Computed values

MACE-MPA-0 (machine-learned potential) run on Pt2IrNiSi4 (Pm) finished: atomic volume = 14.3 Å3/atom
PBEsol run on SnZnSSe, sheet (remark: doubtful) finished: ionization potential (IP) = 4.90 eV
mBJ run on Hg1 Te4 Zn3 (Amm2), uniaxial [010] strain of -1% finished: computed band gap E_g = 1.46 eV
PBE run on Bi1 Ga1 N2 (P3m1) finished: min. optical phonon freq. at Γ (imag. as negative) = 62.82 cm-1
GFN1-xTB (tight binding) run on Se6 Si1 W6 Zn1 (P-6) finished: atomic volume = 19.9 Å3/atom
PBE run on Au1 Ni1 (R-3m) finished: total magnetic moment per atom = 0.20 μB/atom
SevenNet-l3i5 (machine-learned potential) run on C2 Nb1 Ta1 (P4/mmm) finished: bulk modulus B_0 = 310 GPa
PBE+D3(BJ) run on In1 N1 finished: c44 = 45.94 GPa, polycrystalline Poisson's ratio ν (Hill average) = 0.321, theoretical Vickers hardness (H_v, empirical model) = 7.877 GPa, polycrystalline longitudinal elastic wave velocity v_l = 5.394 km/s, v_t (polycrystal) = 2.772 km/s, elastic Debye temperature θ_D = 368.7 K; vs experiment: Vickers hardness 11.2 GPa, Debye temperature 660 K (calorimetric, fit over narrow temperature range, heat capacity Debye fit); In1 N1 (P63mc): C44 55 GPa (film, grazing-incidence inelastic x-ray scattering)
WC run on Lu1 Te2 Tl1 (R-3m), in the unit cell of TlSbTe2 finished: computed band gap E_g = 0.50 eV
PET-OMAD-S (machine-learned potential) run on Ge3 N8 Si1 Zr2 (Cm) (remark: without LO-TO splitting) finished: ω_max(Γ) = 882 cm-1
MACE-MPA-0 (machine-learned potential) run on KLi2AuO2 (P1) finished: bulk modulus B_0 = 29 GPa
PBEsol run on Ir1 Ru1 (P-6m2), -2% isotropic strain within the (0001) plane finished: lattice strain perpendicular to the (0001) planes = 1.127 %